DFT results

ZrSnS2Se2 (P3m1), Nb replacing Sn, 1 in 4 | r2SCAN+D3(BJ) | a 3.740 angstrom | lattice constant c 12.03 angstrom | average distance from the dopant site to its 6 nearest neighbors 2.563 angstrom | change in cell volume per atom -0.229 %
AgI (F-43m) | PET-OMat-S (machine-learned potential) | Hill-averaged shear modulus GH 5.27 GPa | E_VRH 14.81 GPa | elastic modulus C11 29.62 GPa | elastic modulus C12 24.58 GPa | elastic modulus C44 8.58 GPa; vs expt.: AgI (β, P63mc): shear modulus = 4.4 GPa, Young's modulus = 12 GPa
MoWSeTe3 (P3m1), neutral Mo vacancy, 24-atom cell | rev-vdW-DF2 | average outward breathing displacement of the defect's nearest neighbours -0.051 angstrom | largest displacement magnitude among host-lattice atoms 0.129 angstrom
NbTiO4 (Cm) | GGA-PBE | atomic volume 13.0 Å³ per atom
MoReS4 (C2/m), sheet, 2 layers | PBE+D3(BJ) | mean nearest-neighbour distance 2.387 angstrom | thickness excluding van der Waals radii 9.320 angstrom | average interlayer spacing 6.033 angstrom
Zn2EuP2 (P-3m1) | r²SCAN | magnetic moment 1.40 μB/atom; vs expt.: saturation moment per atom = 1.4 μB (trigonal anti-La2O3 (CaAl2Si2) type, single crystal, in a saturating field, magnetisation versus field)
2H-AlP, (10-10)-oriented surface, 6.7 Å film | optB88-vdW (remark: doubtful: it includes the strain energy of another functional's geometry) | surface energy σ 0.98 J m-2
Sn2AuIrZr2 (R3m) | r2SCAN+D3(BJ)-ATM | me* 0.63 m₀